Computed values

[r2SCAN+D3(BJ)] C20H14F4O4 in P-1, at 0.5 GPa: volume per atom = 9 Å^3/atom; vs expt.: C20H14F4O4 (P-1) at ambient pressure: volume = 10.13 Å³/atom (203 K, diffraction)
[HSE] β-TaNO, at 10 GPa: volume per atom = 10 Å^3/atom; vs expt.: TaNO (P21/c) at ambient pressure: volume = 10.66 Å³/atom (diffraction)
[GGA-PBEsol] VHfS4 in I-4, spins alternating (110) planes: volume per atom = 24 Å^3/atom
[MS-B86bl] Ti4O5 in I4/m, -1% biaxial strain in the (100) plane: volume per atom = 10 Å^3/atom